{"formula": "Pt6Ag5", "sg": "C2/m", "case": "(100) facet, thickness t = 22.1 Å", "xc": "r²SCAN+SOC", "computed E_g [eV]": 0.00}
{"formula": "BaB6 (barium hexaboride)", "sg": "Pm-3m", "case": "(110) facet, thickness t = 15.0 Å", "xc": "DFT-PBEsol", "computed E_g [eV]": 0.00}
{"formula": "V2MoPd", "sg": "P4/mmm", "case": "(110) surface, 8.7 Å film", "xc": "DFT-r2SCAN", "computed E_g [eV]": 0.00}
{"formula": "MoPt3Ni3", "sg": "P63/m", "case": "(0001) facet, thickness t = 8.6 Å", "xc": "DFT-PBEsol", "computed E_g [eV]": 0.00}
{"formula": "Rh2PtAl4", "sg": "C2/m", "xc": "DFT-HSE06", "computed E_g [eV]": 0.00}
{"formula": "KBaBi", "sg": "P63/mmc", "xc": "DFT-HSE06", "computed E_g [eV]": 0.32}
{"formula": "HfZrCS", "sg": "R3m", "case": "(11-20) facet, thickness t = 5.0 Å", "xc": "DFT-PBEsol", "computed E_g [eV]": 0.00}
{"formula": "Pt6Zn2PbSb3", "sg": "Pm", "xc": "DFT-HSE06", "computed E_g [eV]": 0.00}
{"formula": "Li4CaSb2", "sg": "R-3m", "xc": "HISS+SOC", "computed E_g [eV]": 1.21}
{"formula": "Ti2NiPtGe2", "sg": "P-4m2", "xc": "evGW0@r²SCAN", "computed E_g [eV]": 0.81}
{"formula": "IrCu", "case": "(110) film, t_film ≈ 8 Å, surface ∥ parent {110}_tet, Ru replacing the outermost Cu", "xc": "DFT-HSE06", "computed E_g [eV]": 0.00}
{"formula": "AlSb (aluminum antimonide)", "sg": "Cmcm", "experiment": "AlSb (phase not stated): band gap = 1.6 eV (indirect, conduction minimum near X)", "xc": "DFT-PBEsol", "computed E_g [eV]": 0.00}
{"formula": "MgBe2Hg9S6Te6", "sg": "Cm", "xc": "SCAN+rVV10", "computed E_g [eV]": 0.00}
{"formula": "PdSnSe2", "case": "(11-20) film, about 8 Å thick (on the ordered crystal's own axes), with Fe for the outermost Sn", "xc": "DFT-HSE06", "computed E_g [eV]": 0.00}
{"formula": "Ti2VC", "sg": "P63/mmc", "case": "(11-20) facet, thickness t = 4.4 Å", "xc": "HSEsol", "computed E_g [eV]": 0.00}
{"formula": "Au2Cu", "sg": "I4/mmm", "case": "(001) facet, thickness t = 11.4 Å", "xc": "HSEsol+SOC", "computed E_g [eV]": 0.00}
{"formula": "Sc5SnTe5", "sg": "C2/m", "case": "(100) facet, thickness t = 6.1 Å", "xc": "DFT-HSE06", "computed E_g [eV]": 0.00}
{"formula": "Cu2CrSe4", "sg": "P-42m", "case": "sheet, 1 layer", "xc": "DFT (LDA)", "remark": "doubtful: the gap is so narrow that the bands may be crossed or inverted", "computed E_g [eV]": 0.11}
{"formula": "Ir4Co", "sg": "R-3m", "xc": "PBEsol+DMFT", "computed E_g [eV]": 0.00}
{"formula": "MnFe2Co8Ni", "sg": "Cmm2", "case": "(010) facet, thickness t = 5.2 Å", "xc": "HSE12", "computed E_g [eV]": 0.00}
{"formula": "Ag5Sn", "sg": "Cmmm", "case": "(100) facet, thickness t = 8.4 Å", "xc": "HSE12", "computed E_g [eV]": 0.00}
{"formula": "Zn2Cr3O8", "sg": "C2/m", "case": "(100) surface, 4.7 Å film", "xc": "DFT-r2SCAN", "computed E_g [eV]": 0.00}
{"formula": "Ba2BiNbO6", "sg": "C2/m", "case": "(010) facet, thickness t = 6.0 Å", "experiment": "Ba2BiNbO6 (double perovskite, R-3): band gap = 2.8 eV (film, 300 K, UV-vis-NIR absorption)", "xc": "HISS", "computed E_g [eV]": 4.82}
{"formula": "AgZnTe2", "sg": "I-42d", "case": "(110) surface, 4.4 Å film", "xc": "DFT-PBEsol", "computed E_g [eV]": 0.00}